hybrid DFT (HSE06) predicts that HfCuIn in P63mc has a lowest optical phonon frequency at Γ (imaginary shown as negative) of 100.3 cm^-1. hybrid DFT (HSE06) predicts that LiVTe2 in P63/mmc (ε_biax = +2% in the (0001) plane, all other strains zero) has a lowest optical phonon frequency at Γ (imaginary shown as negative) of 34.05 cm^-1. DFT (r2SCAN) predicts that rutile GeO2 in P42/mnm (-1% uniaxial strain along [110]) has a lowest optical phonon frequency at Γ (imaginary shown as negative) of 164.0 cm^-1, an average electronic part of the relative permittivity of 3.994 and a zero-frequency electronic refractive index (directional average) of 1.998. Experimentally, unstrained GeO2 (P42/mnm) has an electronic permittivity of 4.1 (in the basal plane). Experimentally, unstrained GeO2 (tetragonal, rutile, P42/mnm) has a refractive index of 2.05. DFT (r2SCAN) gives RbAcSeTe in R3m (using the KAcSeTe cell parameters) a lowest optical phonon frequency at Γ (imaginary shown as negative) of 71.07 cm^-1, an average electronic part of the relative permittivity of 4.936, a zero-frequency electronic refractive index (directional average) of 2.222 and a n_e − n_o of -0.255. MACE-MPA-0 (machine-learned potential) predicts that NaBaLaBr6 in P3 has a lowest optical phonon frequency at Γ (imaginary shown as negative) of 51.69 cm^-1. DFT (PBEsol) gives BeCd3Te3Se in R3m a lowest optical phonon frequency at Γ (imaginary shown as negative) of 36.03 cm^-1. hybrid DFT (HSE06) gives BaCuZn2 in R3m a lowest optical phonon frequency at Γ (imaginary shown as negative) of 49.58 cm^-1. hybrid DFT (HSE06) gives Na2PtSe2 in Cmc21 a lowest optical phonon frequency at Γ (imaginary shown as negative) of 19.02 cm^-1. HISS gives In2SbS in P4/mmm (remark: doubtful: the k-mesh, or the interpolation on it, may be too coarse) a lowest optical phonon frequency at Γ (imaginary shown as negative) of -90.59 cm^-1. DFT (r2SCAN) gives hexagonal Y2O3 in P-3m1 ([0001], [11-20] shear strain component = +1.8%) a lowest optical phonon frequency at Γ (imaginary shown as negative) of 140.1 cm^-1, an average electronic part of the relative permittivity of 4.112 and a zero-frequency electronic refractive index (directional average) of 2.028. Experimentally, unstrained Y2O3 (Ia-3) has an electronic permittivity of 3.7 (from n squared) and a refractive index of 1.92 (at 589 nm). SevenNet-0+D3(BJ) (machine-learned potential) gives high-temperature tetragonal NbPO5 (ε_biax = +1.6% in the (100) plane, all other strains zero) a lowest optical phonon frequency at Γ (imaginary shown as negative) of 47.78 cm^-1. GFN1-xTB (tight binding) predicts that In5As4Sb in I-4m2 (+1.6% uniaxial strain along [001]) has a lowest optical phonon frequency at Γ (imaginary shown as negative) of -26.52 cm^-1.